DFT results

formula & space group & case & theory & remark & result & lab value \\
\hline
ordered PdVGe$_{0.5}$Si$_{1.5}$ & #6 & - & PBE & - & mean distance between the vanadium site and the 10 closest atoms 2.662 Å & - \\
TiIr3O8 & Cmmm & +1% uniaxial strain along [001] & PBEsol & - & distance from Ti to its farthest first-shell neighbor 1.964 Å; average strain perpendicular to the loading direction -0.390 % & - \\
nevskite (BiSe) & - & biaxially strained by +1.5% in the (0001) plane & LDA & - & energy relative to the unstrained structure 3.144 meV per atom; mean biaxial stress (tension positive) 1.202 GPa & - \\
Cs2GeI6 & Fm-3m & -3.6% uniaxial strain along [110] & SevenNet-0 (machine-learned potential) & without LO-TO splitting & maximum zone-center phonon frequency (no LO-TO splitting) 132 cm⁻¹ & - \\
ZrTiN2 & P-6m2 & - & PBEsol & - & D(E) averaged from about 0.2 eV below to about 0.2 eV above E$_F$ 0.669 states/eV per atom; Fermi velocity averaged over the Fermi surface 2.617 10⁵ m/s; spin polarisation in the vicinity of the Fermi level 15.43 %; highest spin moment of any atom 0.320 Bohr magnetons & - \\
VHfSSe$_3$ & #156 & treated as non-magnetic & vdW-DF-cx & - & D(E) averaged from about 0.4 eV below to about 0.4 eV above E$_F$ 0.516 states/eV per atom & - \\
ZrGe & Fm-3m & - & LDA & - & ΔH$_f$ -0.8 eV atom⁻¹ & - \\
AlCu & P-6m2 & +2.4% biaxial strain in the (0001) plane & vdW-DF2 & - & volume per atom 15 Å3/atom & unstrained AlCu (C2/m): volume = 14.03 Å³/atom (diffraction) \\
GaAlO$_3$ & #8 & biaxially strained by +0.75% in the (001) plane & mBJ & - & calculated VBM–CBM gap 5.2 eV & GaAlO3 (alloy, R-3c): band gap = 6.45 eV (film, XPS energy-loss onset) \\
TiZn$_2$ & #139 & - & r2SCAN & - & D(E) averaged from about 0.4 eV below to about 0.4 eV above E$_F$ 0.618 states/eV per atom & - \\
spinel V$_3$O$_4$ & - & biaxially strained by +1.2% in the (001) plane & MACE-MPA-0 (machine-learned potential) & - & energy relative to the unstrained structure 1.592 meV per atom; mean biaxial stress (tension positive) 1.820 GPa & - \\
Sr2TiMoO6 & I4/m & +1% biaxial strain in the (110) plane & HSE06 & - & total magnetic moment per atom 0.2 Bohr magnetons per atom & - \\